Within r2SCAN meta-GGA, NiAlSi (space group Pnma) is found to have a width of the energy window where the principal components of Re ε differ in sign of 0.00 eV, a C* (CIE L*C*h) of 3, a lightness index L* of 79, a CIELAB red–green component of -3, a CIELAB yellow-blue coordinate b* of 0.00 and a plasma energy (minimum over polarisation directions) of 4.81 eV. Within HSE06 hybrid DFT, Na3BN2 (space group I4/mmm) is found to have a calculated min. direct gap of 2.48 eV. Within r2SCAN meta-GGA, silver tetrathiotungstate (space group I-42m, tetragonal) is found to have a calculated density of 4.91 g/cm^3 and a cohesive energy per atom of 4.03 eV atom⁻¹. Within r2SCAN meta-GGA, CaZnNI (space group Cmcm, orthorhombic) (temperature: 300) is found to have a LTC in the direction of easiest heat flow at 300 K from the phonon Boltzmann equation at the r2SCAN level of 11.17 W/mK, a lowest directional κ<sub>L</sub> at 300 K (r2SCAN) of 2.07 W/mK, a ratio of the largest to the smallest principal lattice thermal conductivity at 300 K calculated with r2SCAN of 5.4, a κ<sub>L</sub> (avg., isotopically pure, 300 K, r2SCAN-BTE) of 6.52 W/mK, a mean relative phonon linewidth at 300 K (r2SCAN) of 1.5 % and a wave-like tunneling fraction of the lattice thermal conductivity at 300 K from the Boltzmann transport equation with r2SCAN of 2 %. CaPtIn2 (space group Cmcm) was studied in r2SCAN meta-GGA, where its average C<sub>abs</sub>/V of a small sphere in water (λ = 700–1350 nm) equals 6.2 μm² per μm³ and its average C<sub>abs</sub>/V of a small sphere in water (λ = 400–700 nm) equals 17.0 μm² per μm³. GaSe (space group P-6m2) was studied in HSE06 hybrid DFT, where its calculated bandgap energy equals 1.60 eV. Measurements on GaSe (P-6m2) find a band gap of 2.1 eV (layered bulk, photoluminescence). Within r2SCAN+rVV10, K<sub>2</sub>CdSn<sub>4</sub> (space group Imm2, orthorhombic) is found to have a lowest optical phonon frequency at Γ of 33 cm^-1 and a highest zone-centre vibrational frequency including the LO shift of 180 cm^-1. Within r2SCAN meta-GGA, KNa<sub>2</sub>Cu<sub>3</sub>Sb<sub>2</sub> (space group R-3m, rhombohedral) (temperature: 300, doping: 20) is found to have a conductivity effective mass at an electron concentration of 10²⁰ cm⁻³ and 300 K of 0.28 m_0, an n-type Fermi surface complexity factor N<sub>v</sub>*K* at 10²⁰ cm⁻³ and 300 K of 6.6, an n-type PF_max (best axis, 300 K, τ = 10 fs) of 22.4 μW/(cm K²), a hole conductivity effective mass m*<sub>c</sub> (p = 10²⁰ cm⁻³, T = 300 K) of 0.61 m_0, a N<sub>v</sub>*K* for holes (p = 10²⁰ cm⁻³, T = 300 K) of 1.9 and a doping-optimized p-type power factor along the most favorable axis at 300 K for a 10 fs scattering time of 8.2 μW/(cm K²). molybdenum sulfoselenide (space group P-6m2, hexagonal) was studied in DD-r2SCANH with spin-orbit coupling, where its calculated bandgap energy equals 1.02 eV. In the lab, MoSeS (P3m1) shows an optical gap of 1.68 eV (film, 1 layer, photoluminescence). Within evGW0 from r2SCAN, aluminium orthovanadate (space group I-4, tetragonal) is found to have a minimum direct band gap (evGW0) of 7.38 eV. Ba(IO3)(NO3) (space group Pmn21) was studied in r2SCAN+rVV10, where its net magnetic moment μ equals 0.00 Bohr magnetons per atom. La2NiIrC4 (space group Pmm2) was studied in r2SCAN+rVV10, where its calculated bandgap energy equals 0.00 eV.